Computed values

According to optB88-vdW, a neutral O vacancy (2-fold site) in KBiO3 (space group Pn-3) (60-atom cell, from the pure elements) has a defect formation enthalpy ΔHf of 1.34 eV.
According to PET-OMat-S (machine-learned potential), a neutral Ir vacancy in CaIr₂SiGe (space group No. 107) (25-atom cell, μi = μi(pure element)) has a defect formation enthalpy ΔHf of 1.84 eV.
At the r2SCAN meta-GGA level, a (0 0 1) slab of Mo₄AlS₈ (space group No. 119) (thickness t = 9.7 Å) shows an IP of 5.27 eV.
According to GGA-PBEsol, a (0 1 0) slab of K₂Sn₃Te₅ (space group No. 12) (thickness t = 9.0 Å) has an electron affinity (EA) of 4.31 eV.
According to revTPSS, K₄ZnAs₂ (space group No. 166) has an average volume per atom of 36.4 Å3/atom. Measurements on it find a volume of 36.67 Å³/atom (293 K, diffraction).
According to GGA-PBEsol, a (112̄0) slab of AgCu₆ (space group No. 148) (thickness t = 3.4 Å) has a work function Φ of 4.70 eV.
At the GGA-PBEsol level, a (1 0 0) slab of BaPd₂Al (space group No. 59) (thickness t = 8.6 Å) shows a work function Φ of 3.18 eV.
At the r2SCAN meta-GGA level, Na replacing Mo in alpha-molybdenum diboride (1 of 18 replaced) (remark: doubtful: the k-mesh, or the interpolation on it, may be too coarse) shows an a of 3.027 angstrom, a cell parameter along the c axis of 3.306 angstrom and an average bond length at the dopant site (12 nearest neighbors) of 2.398 angstrom.
At the HISS level, the (100) surface of Rb2PdH4 (space group P42/mnm) (8.7 Å film) (remark: doubtful: it includes the strain energy of another functional's geometry) shows a surface formation energy of 0.19 J m⁻².
At the GGA-PBEsol level, neutral Cu in an interstitial position in CsBiO₂ (space group No. 15) (supercell size: 32 atoms) shows a net magnetic moment of the simulation cell (spin only) of 1 μB and a maximum spin magnetic moment on a single atom of 0.155 μB.
According to r2SCAN meta-GGA, a neutral N vacancy in Mn7InN2 (space group P4/mmm) (40-atom cell, from the pure elements) has a defect formation enthalpy ΔHf of 2.11 eV.
According to r2SCAN meta-GGA, a neutral Ga-on-N antisite in Y₂ScGaN (space group No. 123) (supercell size: 30 atoms) has a DOS near EF (about ±0.4 eV) of 0.498 states/eV per atom.